DFT results

When the (101) surface of Y5Si4 (Pnma) is calculated with r2SCAN meta-GGA, the surface energy is 1.22 J m⁻².
In the lab, VPd2 (Immm) shows a volume of 14.18 Å³/atom (diffraction). We ran r2SCAN meta-GGA on VPd2 (Immm, orthorhombic) and found that its mean atomic volume is 14.4 Å³ per atom.
We ran the study of a defect (r2SCAN, against HSE06's band edges) on interstitial H (H_i) in ν-dysprosium orthoborate and found that its ΔEf of the defect at midgap under optimal growth conditions for its formation is 1.28 eV.
When orthorhombic YVO3 is calculated with a learned potential, on slabs that it relaxed and DFT didn't, the average surface energy of the equilibrium crystal shape from slabs relaxed with a machine-learned potential rather than DFT is 1.77 J m⁻², the area fraction of the dominant facet family in the Wulff shape (MLIP-relaxed slabs, no DFT relaxation) is 56 %, the flatness of the equilibrium crystal shape from slabs relaxed with a machine-learning potential rather than DFT is 1.01, the elongation of the Wulff construction from slabs optimized with a machine learning interatomic potential but not with DFT is 1.035 and the Wulff shape sphericity (MLIP-relaxed slabs, no DFT relaxation) is 0.94.